First-principles data

In the lab, Nb2O5 (C2/c) shows a volume of 11.91 Å³/atom (diffraction). According to r2SCAN, zeta-diniobium pentoxide has a volume of 12.1 Å³ per atom.
At the r2SCAN level, the (110) surface of GdTl3 in Pm-3m (ending in half a plane of Tl over GdTl) shows a moment within spheres of topmost atoms (Gd) of 7.24 μB.
According to r2SCAN, the (010) surface of CuInSeS in Cc (ending in Se over In) has a calculated gap at face of 0.25 eV.
According to r2SCAN+rVV10, TlAsO3 in R-3, no. 148 has a layer electron affinity of 2.03 eV, a layer thickness between outermost nuclei of 5.38 Å, a layer strain when freed of -0.3 %, a layer spacing in the crystal of 7.55 Å and a shortest contact between layers of 3.57 Å.
At the r2SCAN with HSE06 band edges level, a v_Rb center in Rb2ThF6 in P-62m, no. 189 (remark: further charges may be stable) shows a zero phonon line (electron capture at charge 0) of 6.32 eV, a relaxation energy (electron capture at charge 0) of 2.92 eV, a mean phonon energy (electron capture at charge 0) of 46 meV, a lower bound on the Huang Rhys factor (electron capture at charge 0) of 64.3, a classical barrier to nonradiative capture (electron capture at charge 0) of 0.98 eV and an emission peak if radiative (electron capture at charge 0) of 3.39 eV.
At the HSE06 level, N on O's site in rutile SnO2 in P42/mnm shows a net spin moment (charge 0) of 1 μB and a net spin moment (charge -1) of 0 μB.
According to r2SCAN, the (110) surface plane of bismuth sesquioxide (Bi2O3) in P-421c, no. 114 (top layer O, then Bi, from the bulk band edges) has an electron affinity of 3.41 eV.
According to r2SCAN with HSE06 band edges, dysprosium sesquioxide (Dy2O3) in P-3m1, no. 164 has a p type limit above valence band of 1.36 eV and a n type limit below conduction band of 0.08 eV.
At the r2SCAN level, a neutral v_Fe center in Fe3SnGe2 in P6/mmm, no. 191 (Fe-rich) shows a defect formation energy of 0.67 eV.
According to r2SCAN, the (101) surface of TbCo2B2 in I4/mmm (ending in B over Co) has an outer atoms move out from slab middle (B) of -0.13 Å.
According to r2SCAN, the (102) surface of BaCuSF in P4/nmm (ending in CuF over Ba, from the bulk band edges) has an ionization potential of 3.25 eV.
According to r2SCAN with HSE06 band edges, Ge on Ga's site in β-Ga2O3 in C2/m (site 4i at 0.09 0 0.29, in the growth that favours it most) (remark: further charges may be stable) has a formation energy with Fermi level in mid gap of -0.95 eV.
At the r2SCAN with HSE06 band edges level, an Al_Mg center in Ca3MgO4 in Cmmm, no. 65 (in the growth that favours it most) shows a formation energy with Fermi level at valence band top (charge +1) of -2.99 eV and a formation energy with Fermi level at valence band top (charge -1) of 7.59 eV.
At the r2SCAN+rVV10 level, the (010) surface of C18H20CuN4O6 in P-1 (ending in H over O (out of COH), N, H, C, CH (out of COH), CH, C and C, from the bulk band edges) shows an electron affinity of 3.13 eV.
At the r2SCAN level, the Pu2C3-type dilanthanum tricarbide (211) surface (top layer La, then C and C) shows a work function of 2.20 eV.
At the r2SCAN with HSE06 band edges level, As on In's site in InGa7As8 in F-43m (remark: further charges may be stable) shows a unpaired electrons (charge +2) of 0.00 and a unpaired electrons (charge +1) of 1.
According to HSE06, the Cl_Te–Ga_Cd center in cadmium(II) telluride (CdTe) has a net spin moment (charge +2) of 0 μB and a net spin moment (charge 0) of 0 μB.
At the HSE06 level, the Si_Ge–v_Ge center in rutile germanium(IV) oxide (remark: the host may rearrange around Si_Ge–v_Ge(0); Si_Ge–v_Ge can rearrange into a lower defect) shows a metastable transition level above valence band (0/-1) of 1.71 eV and a metastable transition level below conduction band (0/-1) of 2.03 eV.
At the HSE06 level, the (100) surface plane of cesium fluorosulfonate (CsSO3F) in P21/c, no. 14 (top layer O, then O and CsS, from the bulk band edges) shows an ionization potential of 8.27 eV.
In the lab, MnNi3 (Pm-3m) shows a saturation moment per atom of 1.02 μB (atomically ordered). According to r2SCAN, L12 MnNi3 in Pm-3m, no. 221 has a net moment of 1.39 μB per atom.
According to r2SCAN with HSE06 band edges, a N_Se center in lanthanum copper oxyselenide (LaCuOSe) in P4/nmm, no. 129 (in the growth that favours it most) has a formation energy with Fermi level at valence band top (charge +1) of 3.75 eV, a formation energy with Fermi level at valence band top (charge 0) of 3.69 eV and a formation energy with Fermi level at valence band top (charge -1) of 4.57 eV.
According to DD-RSH-CAM, a H_i center in CuAu-ordered Ga2AsP in P-4m2, no. 115 has a transition level above valence band (+1/-1) of 1.12 eV and a transition level below conduction band (+1/-1) of 0.78 eV.
According to r2SCAN with HSE06 band edges, interstitial Mo in MoO3 in P63/m (remark: further charges may be stable) has a zero phonon line (hole capture at charge +4) of 2.28 eV, a relaxation energy (hole capture at charge +4) of 1.48 eV, an emission peak if radiative (hole capture at charge +4) of 0.79 eV and an emission width at 300 K (hole capture at charge +4) of 0.72 eV.
At the r2SCAN level, the ScMgGa2 (110) surface in P4/mmm, no. 123 (top layer ScMg, then 2 Ga and, on the other side, top layer 2 Ga, then ScMg) shows a mean surface energy of 1.48 J/m² and a mean tensile surface stress averaged over directions of 0.3 N/m.
According to HSE06, the Rb3SmP2S8 (10-1) surface in P21, no. 4 (top layer Rb, then S, from the bulk band edges) (remark: 4f levels left out) has an electron affinity of 1.67 eV.
According to r2SCAN+rVV10, the HgIn4Te2Se (10-1) surface in P2/m, no. 10 (top layer half a layer of In, then In and TeSe) has a work function of 4.29 eV.
According to r2SCAN+rVV10 with HSE06 band edges, monoclinic gallium monotelluride has a p type limit above valence band of -0.96 eV and a n type limit below conduction band of 0.05 eV.
As measured, Bi (A7, R-3m) has a work function of 4.36 eV (photoelectric). At the r2SCAN+rVV10 level, the (001) surface of Bi in C2/m (ending in Bi over Bi) shows a work function of 4.05 eV.
At the r2SCAN+rVV10 level, a neutral v_As center in monoclinic diarsenic tritelluride (site 4i at 0.12 0 0.44, As-rich) shows a defect formation energy of 1.30 eV.
At the r2SCAN with HSE06 band edges level, a C_P center in Mg2Si2AsP3 in C2, no. 5 (site 2b at 0 0.72 0.5) shows a unpaired electrons (charge 0) of 1 and a unpaired electrons (charge -1) of 0.00.
At the r2SCAN level, the (101) surface of ScNiRu in Imma (ending in half a plane of Ni over Sc) shows a tensile surface stress averaged over directions of 2.8 N/m.
According to r2SCAN with HSE06 band edges, a S_i center in diindium trisulfide (In2S3) in R-3c, no. 167 (in the growth that favours it most) (remark: further charges may be stable) has a formation energy with Fermi level at valence band top (charge +4) of -1.57 eV, a formation energy with Fermi level at valence band top (charge +3) of -1.00 eV, a formation energy with Fermi level at valence band top (charge +2) of -0.39 eV, a formation energy with Fermi level at valence band top (charge +1) of 0.77 eV and a formation energy with Fermi level at valence band top (charge 0) of 1.74 eV.